1. TiSi2O6 in No. 5: PBEsol mass density 2.503 g/cm³, average nearest-neighbor distance 1.647 Å, lattice parameter a 9.405 Å, b lattice parameter 4.964 Å, c 5.687 Å, conventional-cell β 91.40 °
2. hexagonal Na3Sb in P63/mmc, Ca substituting for Na (11-fold site), 1 in 18: PBE lattice parameter a 5.385 Å, c 9.668 Å, average distance from the dopant site to its 11 nearest neighbors 3.467 Å, relative change in volume per atom 2.111 %
3. MgO: vdW-DF V/N 10.0 Å³ per atom [lab value: volume = 9.33 Å³/atom (diffraction)]
4. ordered Hf0.25Ti0.75N in No. 166, Hf-site Bi, 1 in 4: RPBE electronic density of states near the Fermi level (within about 0.4 eV) 0.389 states/eV per atom
5. AlY3O6 in No. 8: PBEsol minimum interatomic distance 1.769 Å
6. ordered Sn0.5Si0.5O2 in No. 5: PBE+D3 V/N 17.5 Å³ per atom
7. Ge4P2BrCl, two-dimensional (2D) nanosheet: PBEsol (remark: doubtful) valence band maximum below the vacuum level 5.38 eV
8. ordered Ge1.5Si1.5N4 in No. 6, neutral missing Si atom (site 3 of 3), 28-atom cell: PBEsol (remark: doubtful: the moment doesn't fit the electron count, so bands are partly filled on this k-mesh) total spin magnetic moment of the cell 2.702 μB, largest local magnetic moment (spin contribution) 0.614 μB
9. Al4CuNi3 in No. 166: MACE-MPA-0 (machine-learned potential) ΔHf -0.55 eV per atom
10. Fe6AsP2 in No. 174: PBEsol net magnetic moment μ 1.02 μB/atom
11. Mn2P2As3Cl3 in No. 157: PBEsol calculated E_gap 0.00 eV
12. cubic TaC: LDA lattice parameter a 4.410 Å, mass density 14.94 g/cm³, average nearest-neighbor distance 2.205 Å, mean interatomic distance between carbon and its 6 nearest neighbouring atoms 2.205 Å [lab value: a = 4.46 Å (fcc), density = 14.5 g/cm³ (fcc)]
13. gamma-CuI in F-43m, (110) surface, 19.0 Å film: LDA electron affinity (EA) 3.63 eV [lab value: CuI (F-43m): electron affinity = 3 eV]
14. zinc-blende HgSe in No. 216, (110) slab, 6.6 Å film: TPSS (remark: doubtful: it includes the strain energy of another functional's geometry) surface energy σ 0.14 J m-2
15. Y2PN in No. 123: PBE Debye temperature from elastic constants 492.6 K
16. TiZrGe2Si2 in No. 22, (110) slab, 6.5 Å film: PBEsol calculated E_gap 0.00 eV